DFT results

Task: estimate the GW (G0W0 from LDA) result for LiAsBr4 (space group C2/m).
Answer: calculated energy gap 3.2 eV

Q: What does PBEsol+D3(BJ) give for Ga4TeSeS2 (space group P3m1) (-3% equibiaxial strain in (0001)) (remark: doubtful: the gap is so narrow that the bands may be crossed or inverted)?
A: The calculated energy gap is 0.0 eV.

Task: estimate the DFT-PBE result for BeLa2As2Te (space group P-6m2).
Answer: calculated energy gap 1.2 eV

Q: What does DFT-PBEsol give for HfNbCrN3 (space group P3m1) (-1% uniaxial deformation along [0001])?
A: The calculated energy gap is 0.0 eV.

Task: estimate the SCAN result for PtPb4 (space group P4/nbm) (at 1.5 GPa).
Answer: calculated energy gap 0.0 eV
As measured, PtPb4 (P4/nbm) at ambient pressure has a band gap of 0 eV (a metal, no gap).

Q: What does PBE+D3 give for a two-dimensional structure of In2SeS (uniaxial Δa/a_0 = +4.8%, with a the shortest lattice vector)?
A: The calculated energy gap is 1.2 eV.

Task: estimate the DFT-r2SCAN result for a two-dimensional structure of SnGeBi4Se8 (remark: doubtful: the gap is so narrow that the bands may be crossed or inverted).
Answer: calculated energy gap 0.1 eV

Q: What does GW (G0W0 from PBEsol) give for LaYAl2O6 (space group R32)?
A: The calculated energy gap is 6.9 eV.

Task: estimate the PBEsol+D3(BJ) result for Na2Pb2Cl3I3 (space group P-4m2) (at 1 gigapascals).
Answer: calculated energy gap 1.7 eV

Q: What does PBE0@PBE give for Mg2SSe (space group P-4m2)?
A: The calculated energy gap is 4.5 eV.

Q: What does HSE06@PBE give for KSrHfBiO6 (space group F-43m) (+1.5% equibiaxial strain in (001))?
A: The calculated energy gap is 3.1 eV.

Q: What does HSE06@PBE give for zinc-blende AlP (space group F-43m)?
A: The calculated energy gap is 2.4 eV.
Experiment gives it a band gap of 2.43 eV.

Q: What does r2SCAN+rVV10 give for InGa3Se3S (space group P3m1) (+0.8% equibiaxial strain in (0001))?
A: The calculated energy gap is 1.0 eV.

Task: estimate the HSE06@PBE result for RbAgGeF6 (space group P3m1) (+1.6% uniaxial deformation along [0001]).
Answer: calculated energy gap 5.0 eV

Task: estimate the MS2 result for CdHgSe2 (space group P3m1) (-1.5% uniaxial deformation along [1-100]).
Answer: calculated energy gap 0.0 eV

Task: estimate the SCAN result for Fe6PtNi (space group P4/mmm) (-0.75% uniaxial deformation along [110]).
Answer: calculated energy gap 0.0 eV

Task: estimate the WC result for SbGaN2 (space group P-4m2).
Answer: calculated energy gap 0.0 eV

Q: What does HSE06@PBE give for cubic perovskite YAlO3 (space group Pm-3m) (at 20 GPa)?
A: The calculated energy gap is 4.8 eV.

Task: estimate the vdW-DF-C09 result for Hf2ZrSiSe8 (space group Amm2) (at 0.5 gigapascals).
Answer: calculated energy gap 0.0 eV

Q: What does DFT (LDA) give for SrCaSn2O6 (space group P4/mmm)?
A: The calculated energy gap is 1.1 eV.

Q: What does GW (G0W0 from PBE) give for WTe2 (space group R3m)?
A: The calculated energy gap is 1.2 eV.
Experiment gives WTe2 (6-layer polytype, Pmn21) a band gap of 0.03 eV (film, doped, 2 layers, 10 K, ARPES).

Q: What does DFT-PBEsol give for B-phase VO2?
A: The calculated energy gap is 0.0 eV.
Experimentally, it has a band gap of 0.6 eV (give or take 0.1, in a phase that strain holds, at an unstated temperature, by infrared spectroscopy and ellipsometry, on a twinned crystal).

Q: What does RPBE give for FeTe (space group P63/mmc) (remark: not the ground state)?
A: The calculated energy gap is 0.0 eV.

Task: estimate the DFT-PBE result for In8N5P3 (space group P3m1) (-1.5% equibiaxial strain in (0001)).
Answer: calculated energy gap 0.0 eV